{"formula": "CsKCAs2", "sg": "Cm", "case": "1 + 1 superlattice", "xc": "DD-r2SCANH", "calculated band gap [eV]": 2.87}
{"formula": "yttrium fluoroselenide", "sg": "C2/m", "xc": "r²SCAN", "volume [Å³ per atom]": 21.3, "measured": "YSeF (Pnma): volume 21.28 Å³/atom (diffraction)"}
{"formula": "Mn4Al2InGa", "sg": "P4/mmm", "case": "2 + 2 superlattice", "xc": "r²SCAN", "remark": "doubtful", "energy of formation [eV per atom]": -0.17}
{"formula": "Hf3Nb3Sn2", "sg": "R32", "case": "1 + 1 superlattice", "xc": "PET-OMat-S (machine-learned potential)", "bulk modulus [GPa]": 124}
{"formula": "CuHg2BSe2S2", "sg": "C2", "case": "1 + 1 superlattice", "xc": "HSE", "median energy of the optical transitions [eV]": 4.326}
{"formula": "ZrTiTe2", "sg": "P-6m2", "case": "1 + 1 superlattice", "xc": "RPA@r2SCAN", "energy of formation [eV per atom]": -0.90}
{"formula": "TiNb4In", "sg": "Amm2", "xc": "PET-OMat-S (machine-learned potential)", "bulk modulus [GPa]": 141}
{"formula": "LaScAg2Cd2P4", "sg": "P3m1", "case": "1 + 1 superlattice", "xc": "HSE", "density [g/cm³]": 5.943, "mean distance to the nearest neighbour [Å]": 2.654, "lattice constant a [Å]": 4.200, "lattice constant c [Å]": 13.69, "mean distance from La to its 6 nearest neighbours [Å]": 2.970, "mean distance from Sc to its 6 nearest neighbours [Å]": 2.798}
{"formula": "NbPd2", "sg": "Immm", "xc": "TPSS", "density of states within about 0.4 eV of the Fermi level [states/eV per atom]": 0.634}
{"formula": "Sr2La2CoRh", "sg": "Amm2", "case": "1 + 1 superlattice", "xc": "BEEF-vdW", "volume [Å³ per atom]": 32.7}
{"formula": "dinickel boride", "sg": "I4/mcm", "xc": "HSE", "calculated band gap [eV]": 0.00, "measured": "band gap 0 eV (metallic, no gap)"}
{"formula": "TaCoMo", "sg": "P-4m2", "case": "2 + 2 superlattice", "xc": "EAM (force field)", "volume [Å³ per atom]": 15.4}
{"formula": "ZrMnCoPb", "sg": "F-43m", "xc": "PET-OMat-S (machine-learned potential)", "remark": "not the ground state", "shear modulus (Hill average) [GPa]": 62.91, "Young's modulus (Hill average) [GPa]": 165.9, "elastic constant C11 [GPa]": 235.3, "elastic constant C12 [GPa]": 111.4, "elastic constant C44 [GPa]": 63.58, "highest zone-centre vibration of the computed cell [cm⁻¹]": 205.4}
{"formula": "Ca6Mg2CN", "sg": "P4/mmm", "case": "2 + 2 superlattice", "xc": "r²SCAN", "density [g/cm³]": 1.991, "mean distance to the nearest neighbour [Å]": 2.731, "lattice constant a [Å]": 5.092, "lattice constant c [Å]": 20.27, "mean distance from N to its 6 nearest neighbours [Å]": 2.519, "mean distance from C to its 6 nearest neighbours [Å]": 2.565}
{"formula": "Ta2RhCu5", "sg": "Amm2", "xc": "DFT-LDA", "remark": "doubtful: it includes the strain energy of another functional's geometry", "energy of formation [eV per atom]": 0.03}
{"formula": "IrSi2", "sg": "C2/m", "xc": "GGA-PBEsol", "volume [Å³ per atom]": 14.7}
{"formula": "CdI2-type silicon disulfide", "xc": "HSE06+D3", "lattice constant a [Å]": 3.257, "lattice constant c [Å]": 5.974, "density [g/cm³]": 2.790, "mean distance to the nearest neighbour [Å]": 2.288, "mean distance from Si to its 6 nearest neighbours [Å]": 2.288, "measured": "SiS2 (Ibam): density 2 g/cm³"}
{"formula": "In2Ga2PN2Sb", "sg": "P-4", "case": "2 + 2 superlattice", "xc": "r²SCAN", "density [g/cm³]": 5.939, "mean distance to the nearest neighbour [Å]": 2.195, "lattice constant a [Å]": 5.401, "lattice constant c [Å]": 10.54, "mean distance from In to its 2 nearest neighbours [Å]": 2.210, "mean distance from Ga to its 2 nearest neighbours [Å]": 2.022}
{"formula": "PtTeS", "sg": "P3m1", "xc": "r2SCAN+D3(BJ)", "volume [Å³ per atom]": 20.8}
{"formula": "SrMgNi2Si2", "sg": "P-3m1", "xc": "GGA-PBEsol", "volume [Å³ per atom]": 17.2}
{"formula": "Sc2TaNbN4", "sg": "P3m1", "case": "3 + 3 superlattice", "xc": "r²SCAN", "energy of formation [eV per atom]": -1.77}
{"formula": "Ti2Cu3Ag3", "sg": "P2_1/m", "case": "2 + 2 superlattice", "xc": "r²SCAN", "mean distance from Cu to its 12 nearest neighbours [Å]": 2.717, "mean distance from Ag to its 12 nearest neighbours [Å]": 2.807}
{"formula": "Mg2HgAs2", "sg": "P3m1", "xc": "GGA-PBEsol", "energy of formation [eV per atom]": -0.35}
{"formula": "strontium metasilicate", "sg": "Pm-3m", "xc": "RPA@r2SCAN", "energy of formation [eV per atom]": -3.06, "measured": "SrSiO3 (C2/c): formation enthalpy -1601 kJ/mol (298 K)"}
{"formula": "Ag6InSn", "sg": "Cmmm", "case": "1 + 1 superlattice", "xc": "PET-OMat-S (machine-learned potential)", "energy of formation [eV per atom]": -0.03}
{"formula": "In4Bi", "sg": "P-3m1", "xc": "GGA-PBEsol", "energy of formation [eV per atom]": 0.02}
{"formula": "CaMgNbN3", "sg": "C2", "xc": "PET-MAD-S 1.6 (machine-learned potential)", "volume [Å³ per atom]": 14.0}
{"formula": "Zr2SnPt", "sg": "Amm2", "case": "1 + 1 superlattice", "xc": "GGA-PBEsol", "density of states within about 0.4 eV of the Fermi level [states/eV per atom]": 0.941, "shear modulus (Hill average) [GPa]": 45.00, "Young's modulus (Hill average) [GPa]": 121.3, "highest zone-centre vibration of the computed cell [cm⁻¹]": 233.2, "Poisson's ratio (Hill average)": 0.347, "longitudinal speed of sound in a polycrystal [km/s]": 4.384}
{"formula": "Fe4MnCoPt2", "sg": "P-6m2", "case": "1 + 1 superlattice", "xc": "GGA-PBEsol", "remark": "doubtful", "density [g/cm³]": 12.41, "mean distance to the nearest neighbour [Å]": 2.491, "lattice constant a [Å]": 2.612, "lattice constant c [Å]": 16.47, "mean distance from Co to its 12 nearest neighbours [Å]": 2.536, "mean distance from Mn to its 12 nearest neighbours [Å]": 2.527}
{"formula": "GaInO2", "sg": "R-3m", "xc": "GGA-PBEsol", "density of states within about 0.4 eV of the Fermi level [states/eV per atom]": 0.135}
{"formula": "GeSb2Se4", "case": "sheet", "xc": "DFT-LDA", "remark": "doubtful", "electron affinity [eV]": 5.74}
{"formula": "Fe3Co3Ni2", "sg": "P2/c", "case": "2 + 2 superlattice", "xc": "PET-OMat-S (machine-learned potential)", "energy of formation [eV per atom]": 0.01}